Computed values

As measured, NiO3Ti (R-3) has a saturation moment per atom of 0.446 μB (in a saturating field, 1.5 K, pulsed-field magnetisation).
Q: What does revPBE+D3 give for ilmenite NiO3Ti (remark: D3 may have made this false; in its own antiferromagnetic order)?
A: The magnetic moment per atom is 0.00 μ_B/atom.

In the lab, NbCo3 (C15, Fd-3m) shows a saturation moment per atom of 0.128 μB.
Q: What does DFT-r2SCAN give for NbCo3 intermetallic (P6_3mc)?
A: The magnetic moment per atom is 1.24 μ_B/atom.

Q: What does MS2 give for the rhodium silicide Rh2Si (Pnma)?
A: The magnetic moment per atom is 0.00 μ_B/atom.

Q: What does BLYP give for galaxite (Al2MnO4) (remark: in its own antiferromagnetic order)?
A: The magnetic moment per atom is 0.00 μ_B/atom.

Q: What does r²SCAN0 give for szomolnokite (FeSO4·H2O) (remark: in its own antiferromagnetic order)?
A: The magnetic moment per atom is 0.00 μ_B/atom.

Task: estimate the DFT (LDA) result for MoPt2-type Pt2V (Immm).
Answer: magnetic moment per atom 0.00 μ_B/atom

Task: estimate the DFT-r2SCAN result for As2Na2OTi2 (I4/mmm) (remark: in its own antiferromagnetic order).
Answer: magnetic moment per atom 0.00 μ_B/atom

Task: estimate the optB88-vdW result for EuKPSe4 (P2_1/m).
Answer: magnetic moment per atom 0.99 μ_B/atom

Q: What does BLYP give for the manganese zinc arsenide Mn2ZnAs2 (P-3m1) (remark: in its own antiferromagnetic order)?
A: The magnetic moment per atom is 0.00 μ_B/atom.

Task: estimate the DFT-r2SCAN result for skutterudite CeOs4P12 (remark: in its own antiferromagnetic order).
Answer: magnetic moment per atom 0.00 μ_B/atom

When Eu3Fe5O12 (Ia-3d) is measured, the saturation moment per atom is 0.139 μB (garnet).
Q: What does PBE0 give for the europium iron oxide Eu3Fe5O12 (Ia-3d)?
A: The magnetic moment per atom is 0.65 μ_B/atom.

Q: What does BEEF-vdW give for B3Ca4GdO10 (Cm)?
A: The magnetic moment per atom is 0.39 μ_B/atom.

When Zn2Zr (Fd-3m) is measured, the saturation moment per atom is 0.0567 μB (low temperature).
Task: estimate the PBE+D3 result for C15 Zn2Zr (Fd-3m).
Answer: magnetic moment per atom 0.29 μ_B/atom

Q: What does HSEsol give for the gadolinium oxide Gd2O3 (Ia-3)?
A: The magnetic moment per atom is 0.00 μ_B/atom.

Q: What does DFT-HSE06 give for the europium sulfide Eu3S4 (I-43d)?
A: The magnetic moment per atom is 2.71 μ_B/atom.

Task: estimate the DFT-HSE06 result for VAu2 intermetallic (Cmcm) (remark: in its own antiferromagnetic order).
Answer: magnetic moment per atom 0.00 μ_B/atom

Task: estimate the r²SCAN+rVV10 result for siderite (CFeO3) (remark: in its own antiferromagnetic order).
Answer: magnetic moment per atom 0.00 μ_B/atom

Task: estimate the MS2 result for C15 NbCr2 (Fd-3m).
Answer: magnetic moment per atom 0.00 μ_B/atom

Task: estimate the HSE06+D3 result for Co2Al5 intermetallic (P6_3/mmc).
Answer: magnetic moment per atom 0.00 μ_B/atom

Task: estimate the DFT (LDA) result for Th7Rh3 (P63mc).
Answer: magnetic moment per atom 0.00 μ_B/atom

Q: What does vdW-DF-cx give for A15 GeNb3?
A: The magnetic moment per atom is 0.00 μ_B/atom.

Experiment gives EuSe (Fm-3m) a saturation moment per atom of 3.35 μB (0 K).
Q: What does r²SCAN+D3 give for rock-salt EuSe?
A: The magnetic moment per atom is 3.50 μ_B/atom.

Task: estimate the PBE0 result for the iron silicide FeSi2 (Cmce).
Answer: magnetic moment per atom 0.00 μ_B/atom

Q: What does optB88-vdW give for inverse spinel CoGa2O4 (Imma) (remark: in its own antiferromagnetic order)?
A: The magnetic moment per atom is 0.00 μ_B/atom.

Q: What does rVV10 give for the cesium manganese bromide CsMnBr3 (P6_3/mmc) (remark: in its own antiferromagnetic order)?
A: The magnetic moment per atom is 0.00 μ_B/atom.

Q: What does r²SCAN+U give for the bismuth iron molybdenum oxide Bi3FeMo2O12 (C2/c) (remark: in its own antiferromagnetic order)?
A: The magnetic moment per atom is 0.00 μ_B/atom.

Q: What does BLYP give for Ce3Pd3Bi4 intermetallic (I-43d) (remark: in its own antiferromagnetic order)?
A: The magnetic moment per atom is 0.00 μ_B/atom.

Task: estimate the rev-vdW-DF2 result for Ni2TiIn (Fm-3m).
Answer: magnetic moment per atom 0.00 μ_B/atom

Task: estimate the r²SCAN+D3 result for body-centered cubic Mo.
Answer: magnetic moment per atom 0.00 μ_B/atom

Q: What does SCAN give for L12 ScPt3 (Pm-3m)?
A: The magnetic moment per atom is 0.00 μ_B/atom.

Task: estimate the r²SCAN+D3 result for paramelaconite (Cu4O3) (remark: in its own antiferromagnetic order).
Answer: magnetic moment per atom 0.00 μ_B/atom

Q: What does vdW-DF-cx give for corundum-type O3V2?
A: The magnetic moment per atom is 0.44 μ_B/atom.